First-principles data

Calculations on Eu3Zn6Al3SiGe2 (C2) with DFT-PBEsol yield a mean density of states in a window of roughly ±0.4 eV centred on EF of 1.374 states/eV per atom, a spin polarization near the Fermi level of 82.54 % and a maximum local spin moment of 6.514 μB.
Calculations on C24H12Cl4N4O2S8 (P-1) (at 6 GPa) with rVV10 yield a mean density of states in a window of roughly ±0.4 eV centred on EF of 0.068 states/eV per atom.
With HSE03, we obtain for TiMnIrRu (P-43m) a mean density of states in a window of roughly ±0.4 eV centred on EF of 0.470 states/eV per atom, a spin polarization near the Fermi level of 53.36 % and a maximum local spin moment of 4.187 μB.
With rVV10, we obtain for Ta4TiSSe9 (R3m) a mean density of states in a window of roughly ±0.4 eV centred on EF of 0.648 states/eV per atom.
With DFT (LDA), we obtain for V3WSi2C6 (P3m1) a mean density of states in a window of roughly ±0.4 eV centred on EF of 0.549 states/eV per atom.
Calculations on Nb2CoAl4 (Cm) (no spin) with DFT-PBEsol yield a mean density of states in a window of roughly ±0.4 eV centred on EF of 0.611 states/eV per atom and an energy difference ΔE relative to the calculation started from ferromagnetic (FM) order of 5.68 meV per Co atom.
Calculations on ScPdSb2 (P4/nmm) with hybrid DFT (HSE06) yield a mean density of states in a window of roughly ±0.4 eV centred on EF of 0.463 states/eV per atom.
With DFT-PBEsol, we obtain for Cu2ZnSnS4 (Ama2) a mean density of states in a window of roughly ±0.4 eV centred on EF of 0.301 states/eV per atom.
With DFT-PBEsol, we obtain for Ga3B2SbN3As3 (P31m) (at 1.5 GPa) a mean density of states in a window of roughly ±0.4 eV centred on EF of 0.203 states/eV per atom.
With DFT (LDA), we obtain for Hf3VS8 (R-3m) (remark: doubtful) a mean density of states in a window of roughly ±0.4 eV centred on EF of 0.354 states/eV per atom and a maximum local spin moment of 0.921 μB.
Calculations on HfPdAu6 (C2) with DFT (r2SCAN) yield a mean density of states in a window of roughly ±0.4 eV centred on EF of 0.380 states/eV per atom and an E_rel (reference: C2/m ordering, 50% unlike pairs) of 8.366 meV/atom.
Calculations on TaW3Se8 (P-6m2) (+2% uniaxial strain along [11-20]) with HSE06+D3(BJ) yield a mean density of states in a window of roughly ±0.4 eV centred on EF of 0.150 states/eV per atom.
Calculations on FePt5 (Cmmm) (spins ferromagnetic) with DFT (LDA) yield a mean density of states in a window of roughly ±0.4 eV centred on EF of 1.027 states/eV per atom, a spin polarization near the Fermi level of -20.41 % and a maximum local spin moment of 3.136 μB.
With DFT (r2SCAN), we obtain for W6AgSe8 (R-3) a mean density of states in a window of roughly ±0.4 eV centred on EF of 0.523 states/eV per atom, an arithmetic mean of the Voigt and Reuss shear moduli of 20.26 GPa, a Hill Young's modulus EH of 53.92 GPa, a stiffness matrix element C11 of 64.54 GPa, a stiffness matrix element C12 of 30.38 GPa and a stiffness matrix element C13 of 43.10 GPa.
Calculations on Ru5NiSi6 (C2/m) (+1% uniaxial strain along [010]) with DFT-PBEsol yield a mean density of states in a window of roughly ±0.4 eV centred on EF of 0.433 states/eV per atom, a ΔE vs. the undeformed cell of 0.766 meV/atom and a uniaxial stress σ (positive in tension) of 2.180 GPa.
Calculations on La6As2SbBi3 (C2/m) (+2% biaxial strain in the (010) plane) with DFT-PBEsol yield a mean density of states in a window of roughly ±0.4 eV centred on EF of 0.249 states/eV per atom, a ΔE vs. the undeformed cell of 8.278 meV/atom and a ⟨σ∥⟩ (tension positive) of 1.982 GPa.
With r2SCAN+SOC, we obtain for C2H6Cu (P21/c) a mean density of states in a window of roughly ±0.4 eV centred on EF of 0.085 states/eV per atom.
Calculations on W2Fe6SiGe3 (I4mm) (+2.4% biaxial strain in the (001) plane) with DFT (r2SCAN) yield a mean density of states in a window of roughly ±0.4 eV centred on EF of 0.556 states/eV per atom and a ⟨σ∥⟩ (tension positive) of 9.488 GPa.
With HSE03, we obtain for Ba4Sn3Ge9 (Cm) (+1.6% uniaxial strain along [001]) a mean density of states in a window of roughly ±0.4 eV centred on EF of 0.366 states/eV per atom.
Calculations on Hf4TaS9Te (P3m1) with HSE06+D3(BJ) yield a mean density of states in a window of roughly ±0.4 eV centred on EF of 0.203 states/eV per atom.
With vdW-DF3-opt2, we obtain for Hf3TaSiGe (Aem2) a mean density of states in a window of roughly ±0.4 eV centred on EF of 0.422 states/eV per atom.
When unstrained WV2O6 (P42/mnm) is measured, the ordered moment is 0.9 μB (for V, neutron powder diffraction). With DFT (r2SCAN), we obtain for inverse trirutile WV2O6 (+1.5% uniaxial strain along [100]) a mean density of states in a window of roughly ±0.4 eV centred on EF of 0.366 states/eV per atom, a spin polarization near the Fermi level of 99.23 %, a maximum local spin moment of 1.567 μB, a ΔE vs. the undeformed cell of 1.209 meV/atom and a uniaxial stress σ (positive in tension) of 2.329 GPa.
Calculations on Ta2Re2STe7 (P3m1) with DFT-PBEsol yield a mean density of states in a window of roughly ±0.4 eV centred on EF of 0.750 states/eV per atom, a spin polarization near the Fermi level of 4.84 % and a maximum local spin moment of 0.343 μB.
Calculations on IrMn (P4/mmm) (+1.2% shear strain between [110] and [001]) with BEEF-vdW yield a mean density of states in a window of roughly ±0.4 eV centred on EF of 1.097 states/eV per atom, a maximum local spin moment of 2.580 μB, a ΔE vs. the undeformed cell of 1.117 meV/atom and a shear stress σs of 2.201 GPa.